Calculated properties

hexagonal Re7Os [P-6m2, hexagonal] was studied in SG4, where its formation enthalpy equals 0.0 eV/atom.
Within rVV10, PdTa2S4Se2 [C2/m] is found to have a formation enthalpy of -0.9 eV/atom.
Within PBEsol+D3(BJ), trigonal MgZn5S2Te4 [P3m1, trigonal] (remark: doubtful: it includes the strain energy of another functional's geometry) is found to have a formation enthalpy of -0.5 eV/atom.
tetragonal Hf3C2N [I4/mmm, tetragonal] was studied in MS-PBEl, where its formation enthalpy equals -1.3 eV/atom.
rhombohedral CaMgBiCl [R-3m, rhombohedral] was studied in PET-OMAD-S+D3(BJ) (machine-learned potential), where its formation enthalpy equals -1.3 eV/atom.
Within HSE, tetragonal HfAu4Al3 [P4/mmm, tetragonal] (remark: doubtful: it includes the strain energy of another functional's geometry) is found to have a formation enthalpy of -0.4 eV/atom.
Within r²SCAN, TiV2C2 [R-3m] is found to have a formation enthalpy of -0.8 eV/atom.
Within SOGGA, orthorhombic IrGaS [Pmn21, orthorhombic] is found to have a formation enthalpy of -0.5 eV/atom.
Within SevenNet-l3i5 (machine-learned potential), tetragonal Ta3Au2 [I4/mmm, tetragonal] is found to have a formation enthalpy of -0.2 eV/atom.
Within SCAN, tetragonal Ti5CuAl4 [P4/mmm, tetragonal] (remark: doubtful: it includes the strain energy of another functional's geometry) is found to have a formation enthalpy of -0.4 eV/atom.
tetragonal PbHg2ZnTe4 [P-4m2, tetragonal] was studied in HSE, where its formation enthalpy equals -0.3 eV/atom.
orthorhombic In3NbO4 [Imm2, orthorhombic] was studied in DFT-LDA, where its formation enthalpy equals -1.8 eV/atom.
cubic Pt6AuMn [Fm-3m, cubic] was studied in GGA-PBEsol (remark: not the ground state), where its formation enthalpy equals -0.1 eV/atom.
Within GGA-PBEsol, tetragonal HfZrLiZn [P4mm, tetragonal] is found to have a formation enthalpy of 0.1 eV/atom.
rhombohedral Hf2TaNb3N6 [R32, rhombohedral] was studied in HSE (remark: doubtful: it includes the strain energy of another functional's geometry), where its formation enthalpy equals -1.4 eV/atom.
SrPt3Zn2 [P6/mmm] was studied in rMS-RPBEl (remark: doubtful: it includes the strain energy of another functional's geometry), where its formation enthalpy equals -0.7 eV/atom.
pyrite PdSe2 was studied in BEEF-vdW, where its formation enthalpy equals -0.2 eV/atom.
Within HSE, tetragonal TiNi4 [I4/m, tetragonal] is found to have a formation enthalpy of -0.2 eV/atom.
Within r²SCAN, rhombohedral HfGe3Si2N8 [R3m, rhombohedral] is found to have a formation enthalpy of -0.5 eV/atom.
Within optB88-vdW, hexagonal LiTaSe2 [P-6m2, hexagonal] is found to have a formation enthalpy of -1.0 eV/atom.
tetragonal WPt3 [P4/mmm, tetragonal] was studied in DFT-LDA, where its formation enthalpy equals -0.3 eV/atom.
Ca2YGa3 [P4/mmm] was studied in GGA-PBEsol, where its formation enthalpy equals -0.5 eV/atom.
tetragonal Sr2BiF2 [I4/mmm, tetragonal] was studied in GGA-PBEsol, where its formation enthalpy equals -2.7 eV/atom.
tetragonal Sc2PdSi2 [P4/mbm, tetragonal] was studied in GGA-PBEsol, where its formation enthalpy equals -1.0 eV/atom.
Within MACE-MPA-0+D3(BJ) (machine-learned potential), tetragonal Hf2SnGeO8 [I-4m2, tetragonal] is found to have a formation enthalpy of -2.7 eV/atom.
Within WC, hexagonal RbAgTe [P63/mmc, hexagonal] (remark: doubtful: it includes the strain energy of another functional's geometry) is found to have a formation enthalpy of -0.6 eV/atom.
trigonal TaPtS3Se [P3m1, trigonal] was studied in rVV10, where its formation enthalpy equals -0.4 eV/atom.
Within LAK, rhombohedral GeHfO3 [R3m, rhombohedral] is found to have a formation enthalpy of -2.8 eV/atom.
tetragonal Fr2K2OBr2 [I4/mmm, tetragonal] was studied in DFT-LDA, where its formation enthalpy equals -1.7 eV/atom.
Within PET-OMAD-S+D3(BJ) (machine-learned potential), β-NaN3 (relaxed from R-3m) is found to have a formation enthalpy of -0.3 eV/atom. In experiments on it, the formation enthalpy is 21.25 kJ/mol (thermochemical measurement).
Within rVV10, tetragonal Mg4GaSn [P4/mmm, tetragonal] is found to have a formation enthalpy of -0.1 eV/atom.
hexagonal TiRuAs [P-62m, hexagonal] was studied in HSE, where its formation enthalpy equals -0.9 eV/atom.